DFT results

Crystal	Space group	Functional	Result	measured
Ni2RhTe4	P-1	r2SCAN	unscreened plasma energy of free electrons 3.05 eV; least unscreened plasma energy over polarisations 2.59 eV; lowest plasmon 18.22 eV; plasmonic quality −ε1/ε2 at 633 nm 0.01; sunlight absorbed by an opaque piece 46 %; daylight through a 10 nm film 27 %	-
Ag3O4	P21/c	r2SCAN	states at the Fermi level 0.38 per eV per atom	-
As2O8RbTa	C2/m	r2SCAN	distance to the next valence band 0.03 eV	-
Cr4Cu3Se8	Imm2	HSE06	calculated band gap 0.00 eV	-
CsH4O5Sb	P-1	HSE06	calculated band gap 5.43 eV	-
Ho2CdGe2	P4/mbm	r2SCAN	formation energy -0.81 eV/atom	-
beta-potassium bismuth sulfide	-	GW (G₀W₀@r2SCAN)	calculated band gap 2.35 eV	band gap 1.55 eV (powder, diffuse reflectance)
BIrRh	Fdd2	r2SCAN	magnetisation 0.085 T; spin polarisation at Fermi level -7 %	-